DFT results

[LDA] alpha-GeS, +1.6% uniaxial strain along [001] (remark: doubtful: it relaxed to a cell whose proportions differ from the given one's by over 8%; without LO-TO splitting): highest phonon wavenumber at q = 0 (without LO–TO splitting) = 317 cm-1
[GGA-PBEsol] BaAgPSe3 (P21/m): frequency of the lowest Γ-point optical mode (negative values denote imaginary frequencies) = -132.6 cm-1
[MACE-MPA-0 (machine-learned potential)] InAl3N3As (R3m) (remark: without LO-TO splitting): highest phonon wavenumber at q = 0 (without LO–TO splitting) = 711 cm-1
[r²SCAN] ScGaAlN3 (I4mm), at 16 GPa: V/N = 9.3 Å³ per atom
[r²SCAN] β-Be3N2, +1.2% biaxial strain in the (0001) plane (remark: without LO-TO splitting): highest phonon wavenumber at q = 0 (without LO–TO splitting) = 1131 cm-1
[GGA-PBEsol] ZrSi2C3 (Pmm2) (remark: doubtful: the gap is so narrow that the bands may be crossed or inverted): theoretical lowest direct bandgap = 0.532 eV
[GGA-PBEsol] Cs2MnF2Cl4 (I4/mmm): V/N = 26.8 Å³ per atom
[r²SCAN] Cs2Ag2ZrS4 (C222) (remark: doubtful): CBM effective mass = 0.61 m₀
[r²SCAN+SOC] ordered Cs0.5K0.5HCl2 (I422): CBM effective mass = 0.45 m₀
[HSE] TaMoPd10 (C2/m): DOS within ~0.4 eV of EF = 0.463 states/eV per atom
[LDA] Y2MgAl (P4/mmm), on the lattice of Y2ZnAl: DOS within ~0.2 eV of EF = 0.729 states/eV per atom, average vF = 2.732 10⁵ m/s
[HSE12] Sr2CaMg3 (P4/mmm): theoretical band gap = 0.00 eV
[HSE] Zr3IrZnNiAl3 (P-6): formation energy per atom = -0.78 eV per atom
[HSE] TaNiCo (P63/mmc): V/N = 12.6 Å³ per atom
[GGA-PBEsol] RuCu7 (Fm-3m): bulk modulus = 185 GPa
[LDA] Co2NiSn3 (C2/m), on the lattice of Co2NiAl3: DOS within ~0.2 eV of EF = 0.566 states/eV per atom
[MACE-MPA-0 (machine-learned potential)] NaLiTe (P4/nmm): frequency of the lowest Γ-point optical mode (negative values denote imaginary frequencies) = 66.73 cm-1
[GGA-PBEsol] V2Pd (Fmmm) (remark: without LO-TO splitting): highest phonon wavenumber at q = 0 (without LO–TO splitting) = 308 cm-1
[LDA] ScAlPAs (Cm): V/N = 23.4 Å³ per atom
[HSEsol] LaCu2P2 (I4/mmm): frequency of the lowest Γ-point optical mode (negative values denote imaginary frequencies) = 91.01 cm-1
[r²SCAN] LaY3Ag4Te8 (P1): harmonic average of the effective mass of holes over crystal directions = 0.446 m₀, maximum zone-centre vibrational frequency of the computational cell = 182.3 cm-1, E_mix (ref. YAgTe2 and LaAgTe2, both P212121) = 3.283 meV atom⁻¹
[r²SCAN] cubic Laves phase NbCr2, +1.5% biaxial strain in the (001) plane: V/N = 13.9 Å³ per atom; vs observed: unstrained NbCr2 (Fd-3m): volume 14.13 Å³/atom (diffraction)
[LDA] Pt3C (R-3c): DOS within ~0.4 eV of EF = 0.492 states/eV per atom
[GGA-PBEsol] ScYIr4 (F-43m): electrical resistivity at 300 K = 83.9 μΩ cm
[vdW-DF-cx] CdGa4P4Se (R3m): theoretical band gap = 1.10 eV
[LDA] ottemannite Sn2S3, -1.5% biaxial strain in the (001) plane: V/N = 21.8 Å³ per atom; vs observed: unstrained Sn2S3 (Pnma): volume 23.28 Å³/atom (diffraction)
[GGA-PBEsol] L10 FePt: V/N = 13.4 Å³ per atom; vs observed: volume 13.80 Å³/atom (diffraction)
[r²SCAN] MnGa4 (Pnnm) (remark: not the ground state; doubtful: it relaxed to a cell whose proportions differ from the given one's by over 8%): V/N = 18.6 Å³ per atom
[GGA-PBEsol] MgSc2CSn (P4/mmm): V/N = 17.7 Å³ per atom
[LDA] ordered Mg0.25Zn0.75ZrRh (I4mm) (remark: doubtful: it includes the strain energy of another functional's geometry): E_mix (ref. MgZrRh and ZnZrRh, both P4/nmm) = -3.681 meV atom⁻¹
[rVV10] 1T-TaS2 (P-3m1): frequency of the lowest Γ-point optical mode (negative values denote imaginary frequencies) = 204.9 cm-1
[SG4] half-Heusler ZrNiGe (F-43m), +3% biaxial strain in the (001) plane, other dimensions held (remark: without LO-TO splitting): highest phonon wavenumber at q = 0 (without LO–TO splitting) = 234 cm-1